Computed values

formula & symmetry & system & method & remark & result & experiment \\
\hline
Heusler YPd2Sn & - & - & WC & - & mean density of states in a window of roughly ±0.2 eV centred on E_F 0.509 states/eV per atom; average Fermi velocity 5.084 10⁵ m/s & - \\
Al1 Cu2 Ru1 & F-43m, No. 216 & - & DFT (PBE) & doubtful & mean density of states in a window of roughly ±0.2 eV centred on E_F 0.392 states/eV per atom & - \\
AgAl & P3m1 & - & DFT (r2SCAN) & doubtful & mean density of states in a window of roughly ±0.2 eV centred on E_F 0.267 states/eV per atom; average Fermi velocity 7.696 10⁵ m/s & - \\
Cu2 Mo1 Ti1 & P4mm, No. 99 & - & optB88-vdW & - & mean density of states in a window of roughly ±0.2 eV centred on E_F 1.071 states/eV per atom; average Fermi velocity 2.179 10⁵ m/s & - \\
Al1 B1 Ti2 & P63/mmc, No. 194 & - & BLYP & - & mean density of states in a window of roughly ±0.2 eV centred on E_F 0.692 states/eV per atom & - \\
Be & P63/mmc & - & DFT (r2SCAN) & - & mean density of states in a window of roughly ±0.2 eV centred on E_F 0.064 states/eV per atom; directionally averaged bare plasma frequency 5.998 eV; Drude plasma frequency for light polarized in the basal plane 6.395 eV; unscreened plasma frequency along c 5.114 eV; orientation-averaged ρλ product 18.45 10⁻¹⁶ Ω m²; ρλ perpendicular to the c-axis 16.73 10⁻¹⁶ Ω m² & - \\
C2 Hf1 V1 W1 & R3m, No. 160 & - & r2SCAN+SOC & - & mean density of states in a window of roughly ±0.2 eV centred on E_F 0.302 states/eV per atom & - \\
L21 ZrNi2Ga & - & - & DFT (r2SCAN) & - & mean density of states in a window of roughly ±0.2 eV centred on E_F 0.761 states/eV per atom; average Fermi velocity 3.416 10⁵ m/s & - \\
C2 Nb1 Ti1 & R-3m, No. 166 & - & DFT-LDA & - & mean density of states in a window of roughly ±0.2 eV centred on E_F 0.323 states/eV per atom; average Fermi velocity 6.068 10⁵ m/s & - \\
Cu1 Mo1 & P4/mmm, No. 123 & - & DFT (PBEsol) & - & mean density of states in a window of roughly ±0.2 eV centred on E_F 0.690 states/eV per atom; average Fermi velocity 5.722 10⁵ m/s; directionally averaged bare plasma frequency 7.631 eV; Drude plasma frequency for light polarized in the basal plane 8.734 eV; unscreened plasma frequency along c 4.705 eV; orientation-averaged ρλ product 5.937 10⁻¹⁶ Ω m² & - \\
rock-salt TiN & Fm-3m & +2% uniaxial strain along [111] & DFT (PBEsol) & - & mean density of states in a window of roughly ±0.2 eV centred on E_F 0.410 states/eV per atom; average Fermi velocity 7.182 10⁵ m/s; directionally averaged bare plasma frequency 7.826 eV; Drude plasma frequency for light polarized in the basal plane 7.916 eV; unscreened plasma frequency along c 7.644 eV; orientation-averaged ρλ product 5.999 10⁻¹⁶ Ω m² & unstrained TiN (Fm-3m): plasma energy = 7 eV \\
α-diplatinum silicide & - & at 7.5 GPa & optB88-vdW & - & mean density of states in a window of roughly ±0.2 eV centred on E_F 0.254 states/eV per atom; average Fermi velocity 10.36 10⁵ m/s & - \\
NiCuSn2 & P-3m1 & on the lattice of AuCuSn2 & DFT (PBEsol) & - & mean density of states in a window of roughly ±0.2 eV centred on E_F 0.522 states/eV per atom; average Fermi velocity 7.012 10⁵ m/s; directionally averaged bare plasma frequency 6.191 eV; Drude plasma frequency for light polarized in the basal plane 6.730 eV; unscreened plasma frequency along c 4.940 eV; orientation-averaged ρλ product 10.35 10⁻¹⁶ Ω m² & - \\
B2 MgAg & - & - & DFT (r2SCAN) & - & mean density of states in a window of roughly ±0.2 eV centred on E_F 0.265 states/eV per atom; average Fermi velocity 13.23 10⁵ m/s & - \\
Au1 Cu2 In1 & P3m1, No. 156 & - & DFT (r2SCAN) & - & mean density of states in a window of roughly ±0.2 eV centred on E_F 0.259 states/eV per atom & - \\
ZrAl2 & P6/mmm & - & PW91 & doubtful & mean density of states in a window of roughly ±0.2 eV centred on E_F 0.393 states/eV per atom & - \\
hcp Zn & P63/mmc & - & DFT (PBE) & doubtful: the average over energy may be far from the value at the Fermi level itself, and can even change the other way & mean density of states in a window of roughly ±0.2 eV centred on E_F 0.190 states/eV per atom & - \\
C3 Nb2 Zr1 & P-3m1, No. 164 & on the lattice of TaNb2C3 & DFT-LDA & - & mean density of states in a window of roughly ±0.2 eV centred on E_F 0.304 states/eV per atom & - \\
C2 Ti1 W1 & P-4m2, No. 115 & - & DFT (PBE) & - & mean density of states in a window of roughly ±0.2 eV centred on E_F 0.453 states/eV per atom; average Fermi velocity 4.707 10⁵ m/s & - \\
TaWCo6 & P-6m2 & - & DFT (r2SCAN) & - & mean density of states in a window of roughly ±0.2 eV centred on E_F 0.879 states/eV per atom; Voigt–Reuss–Hill shear modulus 148.8 GPa; E_VRH 381.6 GPa; elastic tensor component C11 501.1 GPa; elastic tensor component C12 200.1 GPa; elastic tensor component C13 168.4 GPa & - \\
WNbAlC & P-6m2 & - & DFT (PBE) & - & mean density of states in a window of roughly ±0.2 eV centred on E_F 0.386 states/eV per atom & - \\
C1 Hf1 Ti1 W1 & P-6m2, No. 187 & - & DFT (PBEsol) & - & mean density of states in a window of roughly ±0.2 eV centred on E_F 0.964 states/eV per atom & - \\
fluorite-type niobium dihydride & Fm-3m, No. 225 & -2.4% uniaxial strain along [001] & DFT (PBEsol) & - & mean density of states in a window of roughly ±0.2 eV centred on E_F 0.323 states/eV per atom; average Fermi velocity 5.518 10⁵ m/s; directionally averaged bare plasma frequency 6.038 eV; Drude plasma frequency for light polarized in the basal plane 6.187 eV; unscreened plasma frequency along c 5.730 eV; orientation-averaged ρλ product 8.057 10⁻¹⁶ Ω m² & - \\
NiAs-type palladium monotelluride & - & - & DFT (PBEsol) & - & mean density of states in a window of roughly ±0.2 eV centred on E_F 0.472 states/eV per atom; average Fermi velocity 6.004 10⁵ m/s; unscreened plasma frequency along c 6.815 eV; orientation-averaged ρλ product 9.381 10⁻¹⁶ Ω m²; ρλ perpendicular to the c-axis 11.60 10⁻¹⁶ Ω m²; product of resistivity and electron mean free path along the c direction 6.787 10⁻¹⁶ Ω m² & - \\
osmium disulfide & P42/mnm, No. 136 & - & DFT (r2SCAN) & - & mean density of states in a window of roughly ±0.2 eV centred on E_F 0.255 states/eV per atom & - \\
Au1 Ge1 Sc1 & P63mc, No. 186 & at 5 GPa & DFT (PBE) & doubtful & mean density of states in a window of roughly ±0.2 eV centred on E_F 0.179 states/eV per atom & - \\
rock-salt zirconium nitride & Fm-3m, No. 225 & -3% biaxial strain in the (001) plane & DFT (PBE) & - & mean density of states in a window of roughly ±0.2 eV centred on E_F 0.322 states/eV per atom; average Fermi velocity 10.22 10⁵ m/s; directionally averaged bare plasma frequency 9.053 eV; Drude plasma frequency for light polarized in the basal plane 9.216 eV; unscreened plasma frequency along c 8.720 eV; orientation-averaged ρλ product 6.463 10⁻¹⁶ Ω m² & ZrN (Fm-3m): plasma energy = 8.07 eV (at room temperature, by spectroscopic ellipsometry, on an epitaxial film), plasma energy = 7.35 eV (film, 295 K, Drude-Lorentz fit to published optical spectra), plasma energy = 8.07 eV (film, 295 K, Drude-Lorentz fit to published optical spectra) \\
NaCl-type indium monotelluride & - & -1% biaxial strain in the (111) plane & PW91 & - & mean density of states in a window of roughly ±0.2 eV centred on E_F 0.450 states/eV per atom; average Fermi velocity 10.20 10⁵ m/s & - \\
Ir1 Li1 & P-6m2, No. 187 & - & DFT-LDA & - & mean density of states in a window of roughly ±0.2 eV centred on E_F 0.612 states/eV per atom & - \\
rock-salt NbC & Fm-3m & at 5 GPa & DFT (r2SCAN) & - & mean density of states in a window of roughly ±0.2 eV centred on E_F 0.347 states/eV per atom; average Fermi velocity 8.536 10⁵ m/s; directionally averaged bare plasma frequency 7.753 eV; orientation-averaged ρλ product 7.082 10⁻¹⁶ Ω m² & - \\
C1 Hf1 N1 Ti1 & P3m1, No. 156 & on the lattice of HfMoCN & DFT (PBE) & - & mean density of states in a window of roughly ±0.2 eV centred on E_F 0.647 states/eV per atom; average Fermi velocity 2.997 10⁵ m/s & - \\
body-centered cubic sodium & - & +1% biaxial strain in the (110) plane, other dimensions held & vdW-DF2 & - & mean density of states in a window of roughly ±0.2 eV centred on E_F 0.427 states/eV per atom; average Fermi velocity 11.48 10⁵ m/s; directionally averaged bare plasma frequency 6.216 eV; orientation-averaged ρλ product 13.97 10⁻¹⁶ Ω m²; strain energy E_s 0.461 meV/atom; mean biaxial stress (tension positive) 0.202 GPa & unstrained Na (bcc, Im-3m): plasma energy = 5.71 eV (optical) \\